crystal, space group, case, experiment, functional, remark, result
Al₇Ni, "Cmmm, no. 65", -, -, PBE, -, maximum first-shell Al–neighbour separation r_max 3.097 Å
VSnSe4, -, "sheet, -1% uniaxial strain in its plane, at right angles to a shortest lattice vector", -, PBEsol, -, work function φ 5.39 eV
Zn4ZrN2As2, P4/mmm, -, -, MACE-MPA-0 (machine-learned potential), doubtful: the cell is unstable against strain in DFT, incompressibility 113 GPa
ordered Zr₀.₅Ti₀.₅O₂, "Cm, no. 8", +1% equibiaxial strain in (001), -, PET-OMat-S+D3(BJ) (machine-learned potential), doubtful, E_strained − E_unstrained 1.747 meV/atom; average in-plane stress (σxx + σyy)/2 (tensile > 0) 2.058 GPa
Sb₂S₂Te, "I4₁md, no. 109", -, -, MACE-MPA-0+D3(BJ) (machine-learned potential), doubtful: it relaxed to a cell whose proportions differ from the given one's by over 8%, mean atomic volume 29.3 Å³ per atom
Fe₄ZrCa, "F4̄3m, no. 216", -, -, rev-vdW-DF2, doubtful: it includes the strain energy of another functional's geometry, enthalpy of formation -0.02 eV atom⁻¹
InGaPAs, Pm, +1.2% biaxial strain in the (100) plane, -, optB88-vdW, -, calculated bandgap 0.00 eV
Ni₇Cu, "Fm3̄m, no. 225", -, -, EAM (force field), -, Voigt–Reuss–Hill shear modulus 84.22 GPa; isotropic Young's modulus in the Voigt–Reuss–Hill (VRH) scheme 217.7 GPa; elastic modulus C11 239.2 GPa; elastic modulus C12 142.4 GPa; elastic modulus C44 122.0 GPa; ν (Hill average) 0.292
MoWS₂Te₂, "P6̄m2, no. 187", +1.6% equibiaxial strain in (101̄0), -, rev-vdW-DF2, -, mean atomic volume 22.1 Å³ per atom
LaScO3, P3m1, on the lattice of LaYO3, unstrained LaScO3 (Pnma): band gap = 6.0 eV (onset of optical conductivity), HSE06, -, calculated lowest direct bandgap 5.099 eV
ordered Hf₀.₅Zr₀.₅Se₂, -, "two-dimensional structure, +3% uniaxial strain along the shortest lattice vector", -, PBE, -, wavenumber of the lowest-lying optical phonon at the Brillouin zone centre (negative if imaginary) 49.39 cm^-1
AlIn₂PAs₂, "Imm2, no. 44", shear strain of +4.5% between the [010] and [001] directions, -, r2SCAN, -, hole effective mass mh* harmonically averaged over directions 0.178 m_e; E_strained − E_unstrained 7.565 meV/atom; σ_shear 2.111 GPa